First-principles data

Formula, Space group, Case, Theory, Remark, Result, measured
InGaSb2, P3m1, "(11-20) surface, 6.8 Å film", SCAN, -, electron affinity (EA) 4.4 eV, -
PtCu₂, "P-3m1, No. 164", -, MACE-MPA-0 (machine-learned potential), -, atomic volume 14 Å^3/atom, -
SnPb3Se4, -, sheet, MACE-MPA-0 (machine-learned potential), -, ΔEf -0.5 eV per atom, -
Ga₄Al₂N₅P, "P3m1, No. 156", -, PET-MAD-S 1.6 (machine-learned potential), -, Hill shear modulus 86.71 GPa; E_Hill 221.5 GPa; elastic stiffness c11 281.0 GPa; elastic stiffness c12 115.6 GPa; elastic stiffness c13 91.68 GPa; elastic stiffness c33 333.1 GPa, -
iron thiophosphate (FePS₃), -, 2D form, PBEsol, -, electron affinity (EA) 4.6 eV, -
W₃MoSe₄Te₃S, "Pm, No. 6", -, r2SCAN+rVV10, doubtful, effective mass of electrons 0.45 m_e, -
palladium diselenide (PdSe₂), "Pa-3, No. 205", -, PBEsol, -, "near-Fermi-level density of states (DOS, window half-width ≈ 0.4 eV) 0.566 states/eV per atom", -
Sb4AsTe4Br, -, sheet, PBEsol, doubtful, electron affinity (EA) 4.6 eV, -
Na₂Ga₂Se₃, "C2/m, No. 12", "Cl_Se defect (site 1 of 2), 1-in-12 replacement", PBE+D3, doubtful: it includes the strain energy of another functional's geometry, substitution energy E_sub 0.4 eV, -
TiNbGe4, C2, "Sc substituting for Ti, 1 in 5", r²SCAN, -, "near-Fermi-level density of states (DOS, window half-width ≈ 0.4 eV) 0.447 states/eV per atom", -
LiBa₃N, "P6₃/mmc, No. 194", -, PBEsol, -, "near-Fermi-level density of states (DOS, window half-width ≈ 0.4 eV) 0.831 states/eV per atom", -
Zr₂TaC₂N, "I4/mmm, No. 139", "(001) slab, thickness t = 13.7 Å", LDA, doubtful: it includes the strain energy of another functional's geometry, surface energy γ 2.1 J m-2, -
CdHgTe₂, "Cm, No. 8", -, r²SCAN, -, D_calc 6.654 g/cc; average distance from each atom to its closest neighbor 2.841 Å; lattice constant a 8.032 Å; cell parameter along the b axis 13.91 Å; c lattice constant 7.615 Å; conventional-cell β 90.00 °, -
LaLu₅Sc₂O₁₂, "Cm, No. 8", -, PBEsol, doubtful, effective mass of electrons 3.01 m_e, -
WTi5C6, C2/m, "(100) surface, 19.2 Å film", LDA, -, electron work function 4.4 eV, -
antiferrodistortive strontium titanium trioxide, -, -, PBEsol, -, atomic volume 12 Å^3/atom, volume 11.84 Å³/atom (diffraction)
InGaPSb, Cm, -, PET-OMAD-S+D3(BJ) (machine-learned potential), -, atomic volume 26 Å^3/atom, -
ScGaAlN₃, "Imm2, No. 44", -, PBEsol, -, lattice constant a 3.001 Å; cell parameter along the b axis 4.342 Å; c lattice constant 8.954 Å; D_calc 5.230 g/cc; average distance from each atom to its closest neighbor 2.068 Å; mean bond length at the Ga site for 6-fold coordination 2.136 Å, -
lithium nitridoferrate(III) (Li₃FeN₂), "C2/c, No. 15", "neutral Vac_Fe defect, 24-atom supercell", PBEsol, -, average outward displacement of the defect's nearest neighbors 0.151 Å; maximum atomic displacement in the host lattice 0.414 Å, -
Sc₂InN₃, "Immm, No. 71", "(001) slab, thickness t = 14.5 Å", LDA, -, electron affinity (EA) 3.4 eV, -
hafnium titanate (HfTiO₄), "C2/m, No. 12", "(100) slab, thickness t = 15.0 Å", PBEsol, -, IP 6.1 eV, -
HfSn₂S₅Se, "P3m1, No. 156", "neutral Vac_S defect (site 2 of 5), 36-atom supercell, referenced to the pure elements", PET-OMat-S+D3(BJ) (machine-learned potential), -, E_f 1.9 eV, -
AlB₂P₂As, "Cm, No. 8", "Ge_P defect (4-fold site), biaxially strained by +3% in the ordered crystal's own (10-10) plane, 1 out of 8", r²SCAN, -, "near-Fermi-level density of states (DOS, window half-width ≈ 0.4 eV) 0.152 states/eV per atom", -
Ga2AlAs3, Imm2, "(100) surface, 10.1 Å film", HSE06@PBE, -, electron affinity (EA) 4.0 eV, -